DFT results

baddeleyite TiO2 by r2SCAN -> cell volume per atom 10 Å³/atom; vs measured: volume 8.68 Å³/atom (diffraction)
TiAlRu2 in C2/m by PET-OMat-S (machine-learned potential) -> cell volume per atom 14 Å³/atom
AlScN2 in P4/mmm, No. 123, +1.6% biaxial strain in the (001) plane by N12 -> cell volume per atom 10 Å³/atom
ZnS in P6_3mc, No. 186, at 5 GPa by PBEsol -> cell volume per atom 18 Å³/atom; vs measured: ZnS (4-layer polytype, P63mc) at ambient pressure: volume 19.81 Å³/atom (diffraction)
WSTe in Cm by optPBE-vdW -> cell volume per atom 23 Å³/atom
Al2GaAs3 in P6_3mc, No. 186 by r2SCAN -> cell volume per atom 23 Å³/atom
CdNi4Sb in C2/m, No. 12 by MACE-MPA-0 (machine-learned potential) -> cell volume per atom 14 Å³/atom
AuSr2 in I4/mmm, No. 139 by r2SCAN -> cell volume per atom 36 Å³/atom
Zr4S5Se3 in Pm by HSE06+D3(BJ) -> cell volume per atom 22 Å³/atom
CdZn3S4 in Amm2, No. 38 by HISS+SOC -> cell volume per atom 22 Å³/atom
PtMn3 in Pm-3m, No. 221, +1% biaxial strain in the (110) plane by PBEsol (remark: doubtful) -> cell volume per atom 12 Å³/atom
Pt3Cs2Te4 in Fmmm, No. 69 by LDA -> cell volume per atom 31 Å³/atom
ZnPt4Cd3 in I4/mmm, No. 139 by PBEsol -> cell volume per atom 16 Å³/atom
GaIn2AsSb2 in P3m1, No. 156, -1.5% biaxial strain in the (0001) plane by SG4 -> cell volume per atom 30 Å³/atom
ZrHfH4 in P4/mmm, No. 123 by PBEsol -> cell volume per atom 9 Å³/atom
Ga2ZnLu in P4/mmm, No. 123 by WC -> cell volume per atom 17 Å³/atom
Sn2ZrS4Se2 in Cm, No. 8, +0.75% biaxial strain in the (010) plane by PET-OMat-S+D3(BJ) (machine-learned potential) -> cell volume per atom 24 Å³/atom
V3Ti5 in P4/mmm, No. 123 by LDA -> cell volume per atom 15 Å³/atom
chalcopyrite GaCuS2 by PET-OMat-S (machine-learned potential) -> cell volume per atom 19 Å³/atom; vs measured: volume 18.75 Å³/atom (diffraction)
Cu2Sb-type AlMnGe, -2% biaxial strain in the (110) plane by rev-vdW-DF2 -> cell volume per atom 14 Å³/atom; vs measured: unstrained AlMnGe (P4/nmm): volume 15.15 Å³/atom (diffraction)
Y6Si3Te2S in C2/m, No. 12 by PBEsol -> cell volume per atom 25 Å³/atom
Ca2NaKCl2Br4 in Amm2, No. 38 by r²SCAN+D3(BJ) -> cell volume per atom 29 Å³/atom
AlKCs2Cl6 in Fm-3m, No. 225 by r2SCAN -> cell volume per atom 30 Å³/atom
γ-Mg2GeO4 by PET-OMat-S (machine-learned potential) -> cell volume per atom 10 Å³/atom; vs measured: volume 10.01 Å³/atom (diffraction)
SnHgAu2SeTe3 in Cm, No. 8 by r2SCAN (remark: doubtful: this method may have relaxed the cell to another structure than the given one) -> cell volume per atom 32 Å³/atom
Ra2LaMoO6 in Fm-3m, -0.5% biaxial strain in the (001) plane by r²SCAN+SOC -> cell volume per atom 16 Å³/atom
GaNi6Ta in P4/mmm, No. 123 by HISS -> cell volume per atom 11 Å³/atom
In7Pd5 in I4mm, No. 107 by r2SCAN -> cell volume per atom 20 Å³/atom
NbNaF6 in Fm-3m, No. 225 by HSE06 -> cell volume per atom 18 Å³/atom
NiPd2Ta in P4/mmm, No. 123, -1.2% biaxial strain in the (001) plane by HSE06 -> cell volume per atom 14 Å³/atom
Zn3CdSe3Te in R3m, No. 160 by r²SCAN+rVV10 -> cell volume per atom 25 Å³/atom
Cd3MgS4 in P3m1, No. 156, +1.5% uniaxial strain along [0001] by PBEsol -> cell volume per atom 24 Å³/atom